Calculated properties

DFT-PBEsol run on monoclinic AgScSSe in Cm, no. 8 (remark: doubtful) finished: static relative permittivity = 23.6
GAM run on CdGaPSe in R3m finished: C13 = 28.04 GPa, C33 = 116.2 GPa, C44 = 25.27 GPa, Poisson's ratio ν_H in the Hill approximation = 0.264, polycrystalline longitudinal elastic wave velocity v_l = 4.385 km/s, transverse elastic wave velocity in the polycrystal = 2.483 km/s
DFT (LDA) run on cubic Sn6SiO8 in F-43m, no. 216 finished: Voigt–Reuss–Hill shear modulus = 20.88 GPa, E_VRH = 54.98 GPa, C11 = 66.54 GPa, C12 = 41.54 GPa, C44 = 29.46 GPa
DFT-HSE06 run on orthorhombic cesium zinc iodide (CsZnI3) in Cmc2_1, no. 36 finished: calculated lowest direct bandgap = 4.187 eV
DFT-PBEsol run on tetragonal iron indium silicide (Fe6InSi) in P4/mmm, no. 123 finished: magnetization M = 1.41 μ_B/atom
DFT-r2SCAN run on orthorhombic ZnAs finished: atomic volume = 19.4 Å³ per atom [expt.: volume 19.49 Å³/atom (300 K, diffraction)]
DFT-r2SCAN run on tetragonal intermetallic ZrTa2Al4 in I4/mmm, no. 139 finished: calculated band-gap energy = 0.00 eV
DFT-PBEsol run on Ge5Sn in P-3m1 (remark: metallic, and in good metals electrons carry most of the heat; the lattice part leaves out scattering by electrons, so may be too high) finished: lowest zone-center optical phonon frequency (negative if imaginary) = 32.61 cm-1, average lattice thermal conductivity at 300 K = 18.72 W m⁻¹ K⁻¹, basal-plane (⊥ c) lattice thermal conductivity at T = 300 K = 21.70 W m⁻¹ K⁻¹, average lattice thermal conductivity of the isotopically pure crystal at 300 K = 20.30 W m⁻¹ K⁻¹